## ordered TiSb₀.₅P₀.₅ (P6₃/mmc)
optB86b-vdW results
calculated VBM–CBM gap: 0.00 eV

## LiCu₂SbS₄ (I4̄2m)
HSE12 results
calculated VBM–CBM gap: 1.97 eV

## Sn₃Si₄Ge₇ (R3m)
r²SCAN results
calculated VBM–CBM gap: 0.00 eV

## HfWZn₄ (F4̄3m)
HSE03 results
calculated VBM–CBM gap: 0.00 eV

## LaIrAs (I4₁md), -1% isotropic strain within the (100) plane
HSE results
calculated VBM–CBM gap: 0.00 eV
experiment: unstrained LaIrAs (I41md): band gap = 0 eV (a metal, no gap)

## ordered Mg₀.₅Zn₀.₅S (P3m1), +1.2% isotropic strain within the (0001) plane
DD-RSH-CAM results
calculated VBM–CBM gap: 4.29 eV

## lithium metathioborate (LiBS₂) (I4̄2d)
RS-DDH results
calculated VBM–CBM gap: 3.75 eV

## BeCd₄S₅ (I4̄), under an applied pressure of 2 GPa
B3LYP results
calculated VBM–CBM gap: 2.99 eV

## Y₂AlC (R3̄m)
HSE results
calculated VBM–CBM gap: 0.00 eV

## tellurium dioxide (TeO₂) (Fdd2)
r²SCAN results
calculated VBM–CBM gap: 3.56 eV
experiment: TeO2 (P41212): band gap = 3.58 eV (powder, 295 K, diffuse reflectance)

## Ga₂Al₂N₃P (P3m1), +2.4% uniaxial strain parallel to [11̄00]
AM05 results
calculated VBM–CBM gap: 0.00 eV

## Ba2Zn2AsSbF2 (P4mm), -1.5% uniaxial strain along [100]
HSE results
calculated VBM–CBM gap: 0.55 eV

## stannite-type Cu₂HgGeTe₄, keeping the Cu₂HgSiTe₄ lattice
r²SCAN0 results
calculated VBM–CBM gap: 1.16 eV

## ordered Hf₁.₅Ti₀.₅Pd (P4mm), -0.8% isotropic strain within the (001) plane
HSE12s results
calculated VBM–CBM gap: 0.00 eV

## LuYO₃ (P2/m)
HSE results
calculated VBM–CBM gap: 5.64 eV

## InGa₂BSb₃P (Cm), -1% isotropic strain within the (010) plane
CAM-B3LYP results
calculated VBM–CBM gap: 2.18 eV

## WRuCo₂ (P4/mmm)
HSE12s results
calculated VBM–CBM gap: 0.00 eV

## Sc2GeC (R3m)
HSE results
calculated VBM–CBM gap: 0.00 eV

## TiAl2 (P6222)
DFT-LDA results
calculated VBM–CBM gap: 0.00 eV

## K₂LuGaO₄ (P2/m)
WC results
calculated VBM–CBM gap: 2.33 eV

## MgPt₅ (Cmmm)
HISS results
calculated VBM–CBM gap: 0.00 eV

## Mg₃Te₂S (Cc), -0.75% isotropic strain within the (001) plane
GGA-PBEsol results
calculated VBM–CBM gap: 2.28 eV

## BaGaSi (P4/nmm)
HSE results
calculated VBM–CBM gap: 0.00 eV

## orthorhombic barium disilicide (Pnma), +0.8% isotropic strain within the (010) plane
GW (G₀W₀@r²SCAN) results
calculated VBM–CBM gap: 1.47 eV
experiment: unstrained BaSi2 (Pnma): band gap = 1.3 eV

## IrZn₂ (Fm3̄m)
HSE results
calculated VBM–CBM gap: 0.00 eV
experiment: IrZn2 (phase not stated): band gap = 0 eV (a metal, no gap)

## ScNbW4 (F-43m)
HISS results
calculated VBM–CBM gap: 0.00 eV

## ZrIrGa5 (P4/mmm)
GGA-PBEsol results
calculated VBM–CBM gap: 0.00 eV

## Ag₃VS₂Se₂ (Cmm2), keeping the Na₃VS₂Se₂ lattice
RS-DDH results
calculated VBM–CBM gap: 2.55 eV

## SrN₃Cl (P2₁/m)
HSE results
calculated VBM–CBM gap: 5.63 eV

## 2H-tungsten disulfide, -4.5% uniaxial strain parallel to [11̄00]
B3LYP results
calculated VBM–CBM gap: 2.13 eV
experiment: unstrained WS2 (2H, P63/mmc): band gap = 1.35 eV (bulk)

## In₂BP₃ (I4̄m2), -1.2% isotropic strain within the (001) plane
DFT-LDA results
remark: doubtful: the gap is so narrow that the bands may be crossed or inverted
calculated VBM–CBM gap: 0.14 eV

## Ga3N2As (P3m1), -1% biaxial strain in the (10-10) plane
mBEEF results
calculated VBM–CBM gap: 0.00 eV